Calculated properties

According to PBE+D3(BJ), InGa4N5 (space group R3m) has a theoretical minimum vertical band gap of 0.778 eV. Measurements on InGa4N5 (alloy, P63mc) find a band gap of 2.58 eV (film, 51 nm, band-edge photoluminescence peak).
According to r2SCAN meta-GGA, HfW2Ti5C8 (space group C2/m) has a unit-cell parameter a of 20.33 Å, a b-axis lattice constant of 3.090 Å, a c of 5.351 Å, a density of 8.745 g/cm3, an average distance from each atom to its closest neighbor of 2.168 Å and a β angle of the conventional unit cell of 95.04 deg.
According to PET-OMAD-S (machine-learned potential), Al₅GaN₆ (space group P4/mmm) has an atomic volume of 8 Å³/atom.
According to PBE+U, Sr₃CrO₅ (space group I4/mcm) has a formation energy of -2.8 eV/atom.
At the GGA-PBE level, PtSi2C2Sn (space group Imm2) (+2% uniaxial strain along [100], other dimensions held) shows an energy difference ΔE with respect to the unstrained lattice of 5.413 meV/atom and a uniaxial stress (+ tensile, − compressive) of 5.908 GPa.
According to r2SCAN meta-GGA, ScAlN₂ (space group R-3m) (+1% uniaxial strain along [11-20]) has a mean lateral strain ε_lat of -0.211 %.
At the GGA-PBE level, germanium nitride (Ge₃N₄) (space group I-43d) shows a theoretical band gap of 1.3 eV.
According to GW (G₀W₀@PBE), tin (Sn) (space group Fd-3m) (at 8 GPa) has a theoretical minimum vertical band gap of 0.758 eV. Experimentally, Sn (Fd-3m) at ambient pressure has a band gap of 0 eV (at an unstated temperature).
At the rVV10 level, Pt₂Si₃C₃Sn₂ (space group P3m1) shows a density of 8.015 g/cm3, an average distance from each atom to its closest neighbor of 2.101 Å, a unit-cell parameter a of 3.263 Å, a c of 16.81 Å and a d_avg (Pt site to first-shell neighbours) of 2.448 Å.
At the PBE+D3(BJ) level, InGaSe2 (space group P-6m2) shows a lowest zone-centre optic mode frequency (negative when imaginary) of 18.16 cm-1.
According to GGA-PBEsol, Al₄AsSb₃ (space group I-42m) (-1.2% biaxial strain in the (001) plane) (remark: doubtful) has an orientationally averaged electronic relative permittivity εr,∞ of 11.46 and a long-wavelength index of refraction (isotropic average) of 3.385.
At the r2SCAN meta-GGA level, TaNbW₂C₄ (space group P2/m) (+1% biaxial strain in the (100) plane, other dimensions held) shows a density of electronic states g(E) within roughly 0.2 eV on either side of the Fermi level of 0.405 states/eV per atom, an energy difference ΔE with respect to the unstrained lattice of 5.238 meV/atom and an average in-plane stress (tensile positive) of 7.754 GPa.
At the PBE0 level, AlGa2N3 (space group P-3m1) shows a theoretical minimum vertical band gap of 4.534 eV. In experiments on AlGa2N3 (alloy, P63mc), the band gap is 4.09 eV (film, photoluminescence peak).
According to GGA-PBEsol, ScGa₃O₆ (space group Cm) has a density of 5.205 g/cm3, an average distance from each atom to its closest neighbor of 1.879 Å, a unit-cell parameter a of 12.54 Å, a b-axis lattice constant of 3.109 Å, a c of 5.884 Å and a β angle of the conventional unit cell of 103.2 deg.
According to GGA-PBE, Cu₂InGaO₄ (space group P-3m1) (+1.2% biaxial strain in the (0001) plane) has an atomic volume of 13 Å³/atom.
According to GGA-PBE, Au₄Ni₂Pd₃Sb₃ (space group P3m1) has a density of 10.90 g/cm3, an average distance from each atom to its closest neighbor of 2.594 Å, a unit-cell parameter a of 4.165 Å, a c of 16.12 Å and a d_avg (Ni site to first-shell neighbours) of 2.487 Å.
At the r2SCAN meta-GGA level, B1 indium nitride shows a theoretical minimum vertical band gap of 1.267 eV. When InN (P63mc) is measured, the band gap is 0.7 eV (approximate).
At the GFN1-xTB (tight binding) level, In₄PAs₂Sb (space group Amm2) (+1.6% uniaxial strain along [010]) shows an energy difference ΔE with respect to the unstrained lattice of 0.666 meV/atom and a uniaxial stress (+ tensile, − compressive) of 0.461 GPa.
According to HSE06@PBE, MgCdHg₂Te₄ (space group Pmm2) (+1.5% uniaxial strain along [001], other dimensions held) has a theoretical band gap of 0.9 eV.
According to r2SCAN meta-GGA, HZO (HfZrO₄) (space group Pc) has a minimum distance from O to its nearest neighbors of 2.030 Å and a longest O–neighbour distance in the first coordination sphere of 2.259 Å.
At the PET-OMAD-S (machine-learned potential) level, Ti₄CdSnC₂ (space group P-6m2) (+2.4% biaxial strain in the (0001) plane) shows an atomic volume of 15 Å³/atom.
According to DFT-LDA, La2AuCoSb4 (space group P-4m2) (+0.75% biaxial strain in the (001) plane) has a density of electronic states g(E) within roughly 0.2 eV on either side of the Fermi level of 0.745 states/eV per atom, an electron spin polarization in an energy window around EF of -41.50 %, a max. atomic spin moment ms of 1.231 Bohr magnetons, an energy difference ΔE with respect to the unstrained lattice of 0.898 meV/atom and an average in-plane stress (tensile positive) of 0.727 GPa.
According to GGA-PBEsol, Zr₂Sn₃O₁₀ (space group Cmmm) has a harmonic average of the effective mass of holes over crystal directions of 1.867 m_0.
At the AM05 level, Cd₄SSe₂Te (space group Cm) shows a harmonic average of the effective mass of holes over crystal directions of 0.171 m_0.